According to MACE-MPA-0 (machine-learned potential), Ti2Mo2N3 (space group C2/m) has an energy of formation of -1.02 eV per atom. At the DFT-PBEsol level, Sc2RuAg2 (space group I4/mmm) shows a lowest optical phonon at the zone centre (negative if imaginary) of 108.7 cm⁻¹. At the HSE06+BSE level, calcium orthovanadate (space group C2/m) shows a binding energy of the lowest direct exciton of 1.776 eV, an energy of the lowest bright exciton of 3.902 eV and a refractive index at 589 nm with excitons of 2.048. Experiment gives Ca3V2O8 (R3c) a refractive index of 1.89 (single crystal, about 2% Nd). At the DFT-HSE06 level, Hf2MoPd (space group P4/mmm) (remark: without LO-TO splitting) shows a top optical phonon of 211 cm⁻¹. According to PBEsol+SOC, KZn4P2As (space group P4/mmm) (keeping the RbZn4P2As lattice) (remark: without LO-TO splitting) has a top optical phonon of 305 cm⁻¹. According to DFT-r2SCAN, Ti2InN (space group R-3m) has a volume of 14.3 Å³ per atom. At the DFT-r2SCAN level, SiGe (space group Amm2) ([100], [001] shear strain component = +3%) shows an energy relative to the unstrained cell of 4.519 meV/atom and a shear stress of 2.260 GPa. According to PBEsol+SOC, hcp cobalt (under uniaxial strain of -1% in the [1-100] direction) has a net moment of 1.57 μB per atom. In experiments on unstrained Co (hcp, P63/mmc), the saturation moment per atom is 1.7 μB. At the DFT-PBEsol level, NaH3N3C3O3Cl (space group R3m) (-0.75% (0001) biaxial strain) shows a volume of 13.7 Å³ per atom. At the DFT-PBEsol level, Li3VO4 (space group I-42m) shows a volume of 10.5 Å³ per atom. When Li3VO4 (Pmn21) is measured, the volume is 10.65 Å³/atom (diffraction). According to r²SCAN+D3(BJ)-ATM, magnesium sulfide (space group R3m) (remark: without LO-TO splitting) has a top optical phonon of 384 cm⁻¹. Experiment gives MgS (Fm-3m) a highest zone-centre phonon of 240 cm⁻¹ (infrared spectroscopy). According to WC, Ba2MgH6 (space group P-3m1) has a calculated smallest direct gap of 2.834 eV. According to DFT-HSE06, NiBi2 (space group C2/m) has a density of states within about 0.2 eV of the Fermi level of 0.369 states/eV per atom. At the DFT-r2SCAN level, Ag2CdZn3AlGaS8 (space group P1) shows a static permittivity of 8.5. According to DFT-PBEsol, SrPdMnSiGe (space group C2) has a density of states within about 0.4 eV of the Fermi level of 0.607 states/eV per atom, a spin polarisation near the Fermi level of 3.47 %, a highest zone-centre vibration of the computed cell of 325.0 cm⁻¹, a largest spin moment on one atom of 2.964 μB and an energy of mixing from SrPdMnGe2 and SrPdMnSi2 in the I-4m2 structure of 0.283 meV/atom. According to HSE06+D3(BJ), ThOI2 (space group Cm) has a volume of 27.3 Å³ per atom.